compound  space group  case  theory  remark  result  measured
Sr2MgBi2  Cmc21  temperature: 600, bands: hse06, carriers: holes, doping: 19  phonons at Γ and the response to a field (r²SCAN+rVV10)  -  AMSET input static dielectric constant ε0 15.9; effective polar optical phonon energy 17 meV  -
MgSc3Zr2N6  #12  -  r²SCAN, from the optical spectrum  -  plasma frequency of the conduction electrons 4.08 eV  -
Bi2Ti2O7  P21  temperature: 300  HSE  -  κL along c at 300 K (HSE06, phonon BTE) 1.05 W/m·K  -
TlPbCuGeO4  #14  -  r²SCAN+U  -  K0 17 GPa  -
manganese germanium diphosphide  #122  -  HSE  -  calculated Eg 1.83 eV  -
ScTiCoZn  F-43m  -  r²SCAN, Reuss's bound at 300 K  -  BR (300 K, r2SCAN) 104.6 GPa  -
CaRe4B4  #86  -  r²SCAN  -  net magnetization 0.00 μB per atom  -
baddeleyite-type niobium oxynitride  #14  -  DD-RSH-CAM with spin-orbit coupling  -  calculated Eg 2.80 eV  NbON (P21/c): optical gap 2.1 eV (at an unstated temperature, on a film)
Sc5As2Te4  #10  -  r²SCAN  -  cell volume per atom 25.6 Å^3/atom  -
Tl2PdAs4Se8  #2  -  r²SCAN+rVV10  -  cell volume per atom 27.4 Å^3/atom  -
Rb3TlO3  #12  -  r²SCAN  -  D_calc 5.30 g cm⁻³; energy relative to the most stable decomposition products 9 meV/atom; crystal binding energy relative to isolated atoms 3.02 eV per atom  -
TcAlGe(110) slab  #123  -  r²SCAN  -  E_surf 1.76 J m⁻²  -
PtTe2  P-3m1  -  r²SCAN+D4  -  shear modulus μ 33 GPa; Young's modulus 83 GPa  -
KBaYMoO6  F-43m  -  r²SCAN  -  K0 144 GPa  -
Mg3VS4  P63/mmc  -  r²SCAN+rVV10  without scattering by spins  isotopically pure average lattice thermal conductivity at 300 K (r2SCAN, BTE) 8.59 W/m·K  -
Sr2Rh5B4  #65  -  GGA-PBEsol  -  heat of formation -0.36 eV per atom  -
Sc3As2S  Immm  -  GGA-PBEsol  -  K0 97 GPa  -
TiS2  I-42d  -  r²SCAN with the gap of HSE06, with independent particles  -  imaginary part of the film's refractive index at 532 nm 0.00; film n at 532 nm 3.04  -
ordered In1.2Ga0.8Te5  #82  -  r²SCAN+rVV10  -  K0 23 GPa  -
Pb2GaSbO6  #146  -  r²SCAN  -  net magnetization 0.00 μB per atom  -
CuFe7Au6O14  #148  temperature: 300, grain: 50  Boltzmann equation in PET-OMat, on a structure that the potential relaxed and DFT didn't  -  fractional four-phonon scattering rate Γ4/Γ_tot of heat-carrying phonons at 300 K from the Boltzmann transport equation (BTE) using an ML interatomic potential 10.1 %; phonon mean-free-path at a normalised accumulated thermal conductivity of 0.5 at 300 K (Peierls–Boltzmann equation, ML interatomic potential) 123.8 nm; MLIP lattice thermal conductivity in the a direction at 300 K from the phonon BTE 12.14 W/m·K; lattice contribution to the thermal conductivity along b at 300 K (Boltzmann transport, ML interatomic potential) 12.14 W/m·K; lattice thermal conductivity κL in the c direction at 300 K from the phonon BTE with a machine learning interatomic potential 23.15 W/m·K; direction-averaged κL for 50 nm grains at 300 K from the phonon BTE with an MLIP 6.43 W/m·K  -
PdAs3  Im-3  -  r²SCAN  -  cell volume per atom 20.5 Å^3/atom  -
SnGeSeS  R3m  -  r²SCAN+rVV10  -  shear modulus μ 19 GPa; Young's modulus 49 GPa  -
KNaCuAsS4  #82  -  DD-RSH-CAM with spin-orbit coupling  -  calculated difference between the lowest direct and fundamental band gaps (E_dir − Eg) in DD-RSH-CAM 0.12 eV  -